{"formula": "CsBiTe2", "sg": "P-3m1", "case": "(10-11) surface", "xc": "r2SCAN+rVV10", "surface energy [J m⁻²]": 0.33}
{"formula": "Cr2Ti2O7", "sg": "P-1", "xc": "r2SCAN+U", "theoretical band gap [eV]": 2.30}
{"formula": "V3B4S", "sg": "P-6m2", "xc": "r2SCAN meta-GGA", "bulk modulus B0 [GPa]": 256}
{"formula": "Ba3SrC6", "sg": "Cm", "xc": "r2SCAN+rVV10", "volume [Å³/atom]": 20.6}
{"formula": "NaBC", "sg": "P-6m2", "case": "interstitial H", "xc": "the study of a defect (r2SCAN, against HSE06's band edges)", "ΔHf of the defect at EF = E_VBM + Eg/2 in its most favorable growth limit [eV]": 2.12}
{"formula": "MgSi7P2", "sg": "I-4m2", "xc": "GW (G₀W₀@r2SCAN)", "theoretical band gap [eV]": 1.05}
{"formula": "NiSn", "sg": "P6/mmm", "xc": "r2SCAN meta-GGA", "magnetization M [μB/atom]": 0.00}
{"formula": "anti-bixbyite Mg3P2", "expt.": "formation enthalpy = -464.6 kJ/mol (298 K, relative to white phosphorus)", "xc": "r2SCAN meta-GGA", "formation enthalpy [eV/atom]": -0.82}
{"formula": "CrV2Te3", "sg": "P6_322", "xc": "r2SCAN+rVV10", "volume [Å³/atom]": 22.8}
{"formula": "Ba2Sr3V3O13", "sg": "P6_3/m", "xc": "r2SCAN+U", "bulk modulus B0 [GPa]": 71}
{"formula": "K3W2O7", "sg": "I4/mmm", "xc": "r2SCAN meta-GGA", "volume [Å³/atom]": 13.6}
{"formula": "Mg3Ga2W4O18", "sg": "P321", "case": "spin polarisation off", "xc": "r2SCAN meta-GGA", "formation enthalpy [eV/atom]": -2.38}
{"formula": "Rh", "sg": "Fm-3m", "case": "(111) surface", "expt.": "work function = 5.6 eV ((111) face)", "xc": "r2SCAN meta-GGA", "work function Φ [eV]": 5.13}
{"formula": "ScNbMnAl3", "sg": "P6_3mc", "xc": "r2SCAN meta-GGA", "volume [Å³/atom]": 16.6}
{"formula": "AlAsO4", "sg": "Cmmm", "xc": "G₀W₀@r2SCAN (with r2SCAN's spin-orbit coupling added)", "theoretical spin-orbit-corrected G0W0 minimum direct gap [eV]": 4.56, "theoretical G₀W₀+SOC gap difference Eg(direct) − Eg(fundamental) [eV]": 0.00}
{"formula": "Sr2BiTaO6", "sg": "P21/c", "xc": "HSE06 hybrid DFT", "theoretical band gap [eV]": 3.52}
{"formula": "NbNi3", "sg": "P6_3/mmc", "expt.": "NbNi3 (Pmmn): volume = 12.32 Å³/atom (diffraction)", "xc": "r2SCAN meta-GGA", "volume [Å³/atom]": 12.0}
{"formula": "Cu2Si2As2SeS", "sg": "Pm", "xc": "r2SCAN meta-GGA", "magnetization M [μB/atom]": 0.00}
{"formula": "La6Cu7Sb8", "sg": "R3", "case": "elements: metals", "xc": "r2SCAN meta-GGA", "lowest antisite pair formation energy [eV]": 1.58}
{"formula": "Cu12Sb3AsS16", "sg": "Amm2", "case": "(010) face", "xc": "r2SCAN meta-GGA", "work function Φ [eV]": 5.35}
{"formula": "PrAl3C3", "sg": "P-6m2", "xc": "r2SCAN meta-GGA", "volume [Å³/atom]": 13.2}
{"formula": "NaGaSiO4", "sg": "R3", "case": "H interstitial", "xc": "derived from HSE06, and from the study of a defect (r2SCAN, against HSE06's band edges)", "E_form(H⁺) at the H donor level [eV]": 2.11}
{"formula": "ferropseudobrookite (FeTi2O5)", "xc": "r2SCAN+U", "bulk modulus B0 [GPa]": 185}
{"formula": "Cs6Tl2YTe4F23", "sg": "C2/m", "xc": "HSE06 hybrid DFT", "theoretical min. direct gap [eV]": 3.81}